Calculated properties

formula & symmetry & system & functional & remark & cell volume per atom [Å³ per atom] & lab value \\
\hline
Cu3Au-type PdCu3 & - & - & PBE & - & 12.9 & volume = 12.56 Å³/atom (diffraction) \\
pyrite-type osmium diselenide & - & -2.4% equibiaxial strain in (001) & PBEsol & - & 16.8 & unstrained OsSe2 (Pa-3): volume = 17.52 Å³/atom (diffraction) \\
hexagonal-diamond germanium & - & initially hexagonal diamond & LDA & - & 21.8 & Ge (Fd-3m): volume = 22.64 Å³/atom (298 K, diffraction) \\
Ni2OSI2 & Pmm2 & - & LDA & doubtful: it relaxed to a cell whose proportions differ from the given one's by over 8% & 18.7 & - \\
aluminium nitride & F-43m & - & PET-OMat-S (machine-learned potential) & - & 10.7 & AlN (P63mc): volume = 10.43 Å³/atom (diffraction) \\
HfZrO3S & Pmm2 & - & MACE-MPA-0+D3(BJ) (machine-learned potential) & - & 14.5 & - \\
K4CuAlF8 & C2/m & -2% equibiaxial strain in (001) & PBEsol & - & 15.2 & - \\
NaBiTiSnO6 & R3 & ε_[11-20] = -1%, uniaxial & PET-OMat-S (machine-learned potential) & - & 12.6 & - \\
GaAlP2 & P3m1 & - & PBEsol & - & 20.3 & - \\
Ba2ZrTiO6 & P4/mmm & -0.5% biaxial strain in the (110) plane & PET-OMAD-S (machine-learned potential) & - & 13.5 & - \\
InSbSTe2 & R3m & - & PET-OMat-S (machine-learned potential) & - & 29.6 & - \\
reidite (zirconium(IV) silicate) & - & - & rigid-ion Morse (force field) & - & 9.9 & volume = 10.09 Å³/atom (diffraction) \\
Sn3Ge2SiN8 & C2/m & - & PBEsol & - & 11.3 & - \\
Hf2W & Cmmm & ε_[010] = +2.4%, uniaxial & PET-MAD-S 1.6 (machine-learned potential) & - & 19.9 & - \\
In3NAsSb & P3m1 & +1.6% equibiaxial strain in (0001) & PBEsol & - & 25.9 & - \\
zinc-blende cadmium monosulfide & F-43m & - & PET-OMat-S (machine-learned potential) & - & 26.1 & volume = 24.81 Å³/atom (diffraction) \\
hexagonal gallium mononitride & - & - & PET-OMAD-S (machine-learned potential) & - & 11.4 & volume = 11.52 Å³/atom (diffraction) \\
Sr2RuSnO6 & I4/m & - & SevenNet-l3i5 (machine-learned potential) & not the ground state & 13.2 & - \\
FeIr2Ni & P4/mmm & - & RPBE & not the ground state & 13.2 & - \\
Pt3NiGe2Si2 & Pm & ε_[001] = +2.4%, uniaxial & revPBE & - & 15.8 & - \\
NaCl-type hafnium(IV) carbide & - & - & PET-OMAD-S (machine-learned potential) & - & 12.2 & - \\
Pb3SnSTe3 & P4/mmm & -0.5% biaxial strain in the (001) plane & SevenNet-l3i5 (machine-learned potential) & - & 32.5 & - \\
calcite LuBO3 & R-3c & -1% biaxial strain in the (0001) plane & r²SCAN & - & 11.3 & unstrained LuBO3 (R-3c): volume = 11.31 Å³/atom (diffraction) \\
Y2ZrN2S2 & P-6m2 & - & PBE & - & 18.9 & - \\